Calculated properties

Formula, Space group, System, expt., Theory, Remark, Result
Zn4O(AsO4)2, "P21/c, #14", -, -, HSE06, -, theoretical least direct gap 3.80 eV; theoretical band gap with spin-orbit coupling 3.80 eV
Ti3NbTc4, I4/mmm, (101) surface, -, r²SCAN, -, work function 4.05 eV
strontium rhodium oxide SrRh2O4, "Pnma, #62", "(1 0 0)-oriented surface, on: cation", -, r²SCAN, -, adsorption energy of NH3 on a metal or metalloid ion -1.60 eV
BaLuYSn2Se, "Pmmn, #59", (0 0 1)-oriented surface, -, LDA, -, surface energy 0.38 J/m²
Ta3B4As2, Immm, (001) surface, -, r²SCAN, -, surface energy 0.16 J/m²
CdInAsTe, "Pmn21, #31", -, -, r2SCAN+rVV10, -, theoretical band gap 0.46 eV
alpha-GeSe, Pnma, -, "band gap = 1.0 eV (single crystal, optical absorption)", G0W0 with spin-orbit coupling, -, theoretical band gap 1.54 eV
barium zinc oxide Ba4Zn2O, "P4/nmm, #129", (0 0 1)-oriented surface, -, r²SCAN, "on the BaO side of (001), N next to Ba, H to Ba and O", barrier to splitting adsorbed NH3 in r2SCAN 0.18 eV; transition-state energy for splitting NH3 in r2SCAN -0.36 eV
Sr3In2Ge3O12, "Ia-3d, #230", -, -, r2SCAN+rVV10, -, net magnetic moment 0.00 μB per atom
calcium aluminum arsenide CaAl2As2, "P63/mmc, #194", -, -, HSEsol, -, net magnetic moment 0.00 μB per atom
B11C3N10, "P-6m2, #187", -, -, HSE06, -, theoretical band gap 1.61 eV
tau7-Fe2Al3Si3, -, -, -, r²SCAN, -, net magnetic moment 0.00 μB per atom
MoO3, I23, -, "MoO3 (molybdite, Pnma): density = 4.72 g/cm³ (calculated from X-ray cell); MoO3 (orthorhombic, Pnma): cohesive energy = 2136 kJ/mol (atomization energy at 0 K)", r²SCAN, -, density 4.47 g/cm³; energy above competing phases -31 meV/atom; cohesive energy 5.61 eV/atom
BaHgS2, Pa-3, -, -, r2SCAN+rVV10, -, bulk modulus 27 GPa
kesterite Ag2CdSnSe4, -, (1 0 3)-oriented surface, -, r2SCAN+rVV10, perhaps lowered by a distortion, surface energy 0.53 J/m²
CaSiF6, "R-3, #148", -, -, r²SCAN, -, shear modulus 20 GPa; Young's modulus 38 GPa